DFT results

formula; symmetry; case; theory; remark; result; lab value
Pb2TiTaO6; P4/mmm; -; rev-vdW-DF2; -; density of states within about 0.2 eV of the Fermi level 0.304 states/eV per atom; -
CoRhIr2Cu2; Pmm2; -; DFT (PBEsol); -; "density of states within about 0.2 eV of the Fermi level 1.212 states/eV per atom; spin polarisation near the Fermi level 0.53 %; largest spin moment on one atom 1.536 μB"; -
AuIn4; Ccce; (010) biaxial strain, ε = +2%; r2SCAN meta-GGA; -; theoretical band gap 0.0 eV; -
GeSi3; P-4m2; (100) biaxial strain, ε = +2%; PET-MAD-S 1.6 (machine-learned potential); without LO-TO splitting; top optical phonon 480 cm⁻¹; Si0.75Ge0.25 (diamond-type random alloy, Fd-3m): highest zone-centre phonon = 502 cm⁻¹ (film, 300 K, Raman scattering)